DFT results

We ran DFT (PBEsol) on Pb3CdSe4 (C2/m) (remark: doubtful) and found that its mean electron mass is 0.18 electron masses.
We ran hybrid DFT (HSE06) on a nanosheet of tungsten(IV) telluride (2L, θ = 180°, Te atop W) (remark: doubtful: the step to a band edge, which was taken from another method's bands, may not hold here) and found that its calculated band gap is 1.49 eV.
We ran DFT (PBEsol) on SnSiO4 (Pmn2_1) and found that its volume is 9.9 Å³ per atom.
We ran RPBE on zirconium(III) nitride (P6_3/mmc) and found that its volume is 12.3 Å³ per atom. Measurements on ZrN (Fm-3m) find a volume of 11.99 Å³/atom (diffraction).
When Al2B2N2AsP (P3m1) (1/1 SL) is calculated with DFT (PBE), the hole mass (harmonic mean over directions) is 0.324 m_e, the shear modulus (Hill average) is 108.4 GPa, the Young's modulus (Hill average) is 263.4 GPa, the elastic constant C11 is 341.4 GPa, the elastic constant C12 is 73.80 GPa and the elastic constant C13 is 50.63 GPa.
When a nanosheet of indium(II) selenide is calculated with hybrid DFT (HSE06), the electron affinity is 4.06 eV.
When a nanosheet of tantalum(IV) selenide (bilayer, 180° twist, Se on top of Se) is calculated with PBE+D3(BJ), the lattice constant a is 3.432 Å, the mean distance to the nearest neighbour is 2.598 Å, the height between the outermost atoms is 10.21 Å and the spacing of the two layers' centres is 6.837 Å.
When a nanosheet of WSeTe (parallel-stacked bilayer, Se on top of W) is calculated with DFT (r2SCAN) (remark: doubtful), the electron affinity is 3.20 eV.
We ran GLLB-SC on AlGaAs2 (P3m1) (1/1 SL) and found that its hole mass (harmonic mean over directions) is 0.214 m_e.
We ran optB88-vdW on Pd2CoNiSi4 (P2_1/m) (2/2 SL) and found that its density of states within about 0.4 eV of the Fermi level is 0.278 states/eV per atom.
We ran DFT (PBEsol) on HfZrTi2N2 (P2_1) (2/2 SL) (remark: doubtful: it includes the strain energy of another functional's geometry) and found that its energy of formation is -1.39 eV per atom.
When NaNbO3 (R3c) is calculated with DFT (PBEsol), the calculated band gap is 2.78 eV. Experimentally, NaNbO3 (perovskite, Pbcm) has a band gap of 3.3 eV.
When ZnCdTi2C2Se2 (Pmm2) (2/2 SL) is calculated with DFT (r2SCAN), the calculated band gap is 0.00 eV.
We ran hybrid DFT (HSE06) on TiNbCrN3 (P-3m1) and found that its net moment is 0.40 μB per atom.
We ran PBE+D3(BJ) on a nanosheet of plumbous iodide (bilayer, 180° twist, I on top of I) and found that its ionization potential is 6.19 eV.
We ran PET-OMAD-S (machine-learned potential) on CsKPtC2 (P2/c) (2/2 SL) and found that its volume is 25.7 Å³ per atom.